Computed values

PET-OMat-S (machine-learned potential) gives Sr4Sn3 [I-43d, No. 220] a softest optical mode frequency at q = 0 (negative if unstable) of 45.83 cm^-1. In experiments on NiO (Fm-3m), the highest zone-centre phonon is 399 cm⁻¹ (at room temperature, by infrared reflectivity, on a single crystal). rigid-ion Morse (force field) gives rock-salt NiO (20 GPa) (remark: without LO-TO splitting) a highest optical phonon frequency at Γ of 453 cm^-1. bond-order (force field) predicts that Cd4ZnTe5 [Imm2] (-2% biaxial strain in the (001) plane) has an E(ε) − E(0) of 4.460 meV atom⁻¹ and an average in-plane stress (tensile positive) of -1.099 GPa. GFN1-xTB (tight binding) predicts that CuPt-ordered Ga2PAs (+0.5% [11-20] uniaxial strain) (remark: without LO-TO splitting) has a highest optical phonon frequency at Γ of 303 cm^-1.